Calculated properties

Nb [Im-3m], at 20 GPa | DFT (r2SCAN) | volume per atom 16.3 Å³ per atom [experimental value: Nb (Im-3m) at ambient pressure: volume = 18.56 Å³/atom (diffraction)]
C [R-3m] | r2SCAN+rVV10 | volume per atom 9.0 Å³ per atom [experimental value: C (Fd-3m): volume = 5.67 Å³/atom (293 K, diffraction)]
hcp metallic silver | DFT (r2SCAN) | volume per atom 17.3 Å³ per atom [experimental value: volume = 17.81 Å³/atom (diffraction)]
PtCu3 [Pm-3m], at 3 GPa | PET-OMAD-S (machine-learned potential) | volume per atom 12.1 Å³ per atom
hexagonal Li<sub>2</sub>Sn [P6<sub>3</sub>/mmc] | PET-OMAD-S (machine-learned potential) | volume per atom 18.3 Å³ per atom
cubic NbMo [Pm-3m] | DFT-PBEsol | volume per atom 16.3 Å³ per atom
magnesium aluminium oxide spinel [Fd-3m], -4.5% biaxial strain in the (001) plane | TPSS | volume per atom 9.2 Å³ per atom [experimental value: unstrained MgAl2O4 (Fd-3m): volume = 9.45 Å³/atom (diffraction)]
trigonal TiSiC<sub>2</sub> [P3m1], +2% uniaxial strain along [0001] | DFT (LDA) | volume per atom 11.3 Å³ per atom
tetragonal lanthanum oxide chloride [P4/nmm] | r2SCAN+D4 | volume per atom 19.4 Å³ per atom [experimental value: volume = 19.46 Å³/atom (diffraction)]
magnesite (magnesium carbonate) [R-3c] | PET-MAD-S 1.6+D3(BJ) (machine-learned potential) | volume per atom 9.2 Å³ per atom [experimental value: volume = 9.31 Å³/atom (297 K, diffraction)]
tetragonal YGaN<sub>2</sub> [P-4m2], at 5 GPa | DFT-PBEsol | volume per atom 14.0 Å³ per atom
fluorite-type ScH2 [Fm-3m] | DFT (r2SCAN) | volume per atom 9.0 Å³ per atom [experimental value: volume = 9.12 Å³/atom (diffraction)]